Formula & Symmetry & System & Method & Remark & Result & lab value \\
\hline
BAlP2 & P3m1 & - & PBE & - & calculated minimum direct band gap 1.199 eV & - \\
YAlN2 & P3m1 & +1% biaxial strain in the (0001) plane & PBEsol & - & effective mass of electrons 0.24 m_0 & - \\
wurtzite AlN & P63mc & -1% biaxial strain in the (0001) plane & PET-OMat-S+D3(BJ) (machine-learned potential) & - & volume 10.2 A^3/atom & unstrained AlN (P63mc): volume = 10.43 Å³/atom (diffraction) \\
Al1 N1 W2 & P63/mmc, hexagonal & - & PBEsol & - & density of electronic states g(E) within roughly 0.2 eV on either side of the Fermi level 0.502 states/eV per atom & - \\
Ni1 Ta3 & Pm-3m, cubic & with the lattice vectors of Mo3Ni & SCAN & - & net magnetization 0.00 μ_B/atom & - \\
NaCl-type lithium bromide & - & - & LDA & - & volume 18.7 A^3/atom & volume = 20.81 Å³/atom (diffraction) \\
otavite (CdCO3) & R-3c & +0.75% uniaxial strain along [0001] & PET-OMAD-S (machine-learned potential) & - & volume 11.5 A^3/atom & unstrained CdCO3 (R-3c): volume = 11.39 Å³/atom (diffraction) \\
SrGaSnH & P3m1 & - & PET-OMAD-S (machine-learned potential) & - & Voigt–Reuss–Hill shear modulus 27.67 GPa; modulus of elasticity (Hill average) 68.06 GPa; elastic constant C11 99.89 GPa; elastic constant C12 28.72 GPa; elastic constant C13 24.90 GPa; elastic constant C33 47.05 GPa & - \\
2H delafossite copper indium oxide & - & at 4 GPa & PBEsol & - & calculated bandgap energy 0.44 eV & - \\
Ag1 Br4 K3 & Pm-3m, cubic & - & PBEsol & - & volume 31.3 A^3/atom & - \\
gallium phosphide & - & -0.8% (001) biaxial strain & r²SCAN & - & calculated minimum direct band gap 2.386 eV & unstrained GaP (F-43m): smallest direct gap = 2.78 eV (298 K, at zone centre) \\
B1 Ga1 P2 & P-4m2, tetragonal & at 3 GPa & PET-OMat-S (machine-learned potential) & - & volume 15.5 A^3/atom & - \\
Rb & Im-3m & - & r²SCAN & doubtful & ν_VRH 0.347 & Poisson's ratio = 0.3 (bcc) \\
body-centered cubic potassium & - & - & PBE+D4 & - & density of electronic states g(E) within roughly 0.2 eV on either side of the Fermi level 0.733 states/eV per atom; mean Fermi velocity ⟨vF⟩ 8.374 10⁵ m/s & - \\
B2 RhGa & Pm-3m & - & PBEsol & - & elastic constant C44 80.92 GPa; ν_VRH 0.364; polycrystalline longitudinal sound velocity 5.275 km/s; transverse acoustic velocity vT in polycrystalline form 2.441 km/s; Debye characteristic temperature from elastic data 344.4 K & - \\
bulk Janus 2H-MoSSe & - & - & GW (G₀W₀@PBEsol) & - & calculated minimum direct band gap 2.027 eV & - \\
MAX-phase Ti2AlN & - & -1.2% (0001) biaxial strain & PBEsol & - & density of electronic states g(E) within roughly 0.2 eV on either side of the Fermi level 0.454 states/eV per atom; elastic strain energy 4.130 meV per atom; ⟨σ∥⟩ (tension positive) -4.328 GPa & - \\
YB6 & Pm-3m & - & r2SCAN+rVV10 & - & density of electronic states g(E) within roughly 0.2 eV on either side of the Fermi level 0.116 states/eV per atom & - \\
C2 Si1 Ti1 & P3m1, trigonal & - & r²SCAN & - & E_f -0.26 eV atom⁻¹ & - \\
Nowotny–Juza lithium zinc arsenide & - & -3% (001) biaxial strain & PET-OMat-S+D3(BJ) (machine-learned potential) & - & volume 16.0 A^3/atom & - \\
C1 Na1 O1 P1 & R3m, rhombohedral & - & PBEsol & - & effective mass of electrons 1.52 m_0 & - \\
tetragonal lead titanate & P4mm, tetragonal & -3% (001) biaxial strain & PBEsol & - & cell length a 3.746 Å; calculated density 7.669 g cm⁻³; ⟨dNN⟩ 1.971 Å; distance from oxygen to the furthest atom in its first coordination sphere 1.946 Å & unstrained PbTiO3 (P4mm): density = 7.9 g/cm³ (single crystal); unstrained PbTiO3 (tetragonal perovskite, P4mm): a = 3.904, c = 4.152 Å (300 K) \\
ZrInN2 & P4/mmm & 1 + 1 superlattice & LDA & - & density of electronic states g(E) within roughly 0.4 eV on either side of the Fermi level 0.275 states/eV per atom & - \\
Al1 Cu2 Ni1 & P2/m, monoclinic & - & PET-OMAD-S (machine-learned potential) & - & K0 150 GPa & - \\
Li1 Te2 Y1 & R-3m, rhombohedral & - & LDA & - & harmonic mean of the directional hole effective masses 0.435 m_0; Voigt–Reuss–Hill shear modulus 23.70 GPa; modulus of elasticity (Hill average) 59.32 GPa; elastic constant C11 79.53 GPa; elastic constant C12 22.47 GPa & - \\
Ca4 O3 S1 & Pm-3m, cubic & - & revPBE+D3(BJ) & - & Debye characteristic temperature from elastic data 589.8 K & - \\
gallium nitride & - & at 12 GPa & PET-MAD-S 1.6 (machine-learned potential) & - & orientation-averaged phonon thermal conductivity at room temperature 285.5 W m-1 K-1; basal-plane (⊥ c) lattice thermal conductivity at room temperature 275.8 W m-1 K-1; c-axis lattice thermal conductivity at room temperature 304.9 W m-1 K-1; isotropic average of the lattice thermal conductivity tensor at room temperature in the absence of isotopic disorder 380.3 W m-1 K-1 & GaN (P63mc): thermal conductivity = 2 W/(cm K) (single crystal, 1e+18 carriers per cm³, in the basal plane, 298 K, n-type, laser flash), thermal conductivity = 2 W/(cm K) (single crystal, 1e+18 carriers per cm³, along c, 298 K, n-type, laser flash); GaN (hexagonal, P63mc) at ambient pressure: thermal conductivity = 210 W/(m K) \\
TaHfC2 & P4/mmm & on the lattice of TaNbC2 & revPBE & - & calculated bandgap energy 0.00 eV & - \\
2H-SnS2 & P-3m1 & - & LDA & - & harmonic mean of the directional hole effective masses 0.532 m_0 & - \\
Ba2 In1 O6 V1 & Fm-3m, cubic & - & PBEsol & - & frequency of the lowest Γ-point optical mode (negative values denote imaginary frequencies) 93.20 1/cm; orientation-averaged phonon thermal conductivity at room temperature 4.349 W m-1 K-1; isotropic average of the lattice thermal conductivity tensor at room temperature in the absence of isotopic disorder 4.355 W m-1 K-1 & - \\
matlockite-type BaFI & P4/nmm & - & r²SCAN & - & effective mass of electrons 0.48 m_0 & - \\
hexagonal lanthanum chloride & - & - & PBEsol & - & cell length a 7.427 Å; c-axis lattice parameter 4.312 Å; calculated density 3.954 g cm⁻³; ⟨dNN⟩ 2.916 Å & a = 7.483, c = 4.375 Å, density = 3.842 g/cm³ (hexagonal, 293 K) \\